Simulation summary

PBE0 gives Al2S3 in Imm2 (on the lattice of Al2Se3) a theoretical band gap of 3.99 eV. In experiments on unstrained Al2S3 (P61), the band gap is 4.1 eV.

HISS predicts that Li3IrO4 in Cmmm (remark: not the ground state) has a net moment of 0.25 μB/atom.

vdW-DF predicts that LaSc2InN4 in I4/mmm, No. 139 (remark: doubtful: it includes the strain energy of another functional's geometry) has an energy of formation of -1.23 eV/atom.

WC predicts that LiHg2BSe4 in I-4 (+3% biaxial strain in the (001) plane) has a theoretical band gap of 0.57 eV.

PET-OMAD-S (machine-learned potential) predicts that akimotoite (MgSiO3) in R-3 has an elastic constant C44 of 103.3 GPa, a Poisson's ratio (Hill average) of 0.238, a longitudinal speed of sound in a polycrystal of 9.816 km/s, a transverse speed of sound in a polycrystal of 5.754 km/s and an elastic Debye temperature of 918.3 K. Experimentally, it has a C44 of 104 GPa (single crystal, Brillouin spectroscopy at room conditions), a Poisson's ratio of 0.24 (akimotoite), a longitudinal speed of sound of 10.1 km/s (akimotoite), a transverse speed of sound of 5.89 km/s (akimotoite) and a Debye temperature of 943 K (from elastic constants, from the density and sound velocities measured by Weidner and Ito).

PBEsol gives Ta4RhAu3 in I4/mmm, No. 139 a longitudinal speed of sound in a polycrystal of 4.474 km/s, a transverse speed of sound in a polycrystal of 2.317 km/s and an elastic Debye temperature of 303.6 K.

r2SCAN predicts that PdP2O6 in Pmna, No. 53 has an energy of formation of -1.87 eV/atom.

BEEF-vdW predicts that Ti6AlGaC2 in Fm-3m has a volume of 14.5 Å³/atom.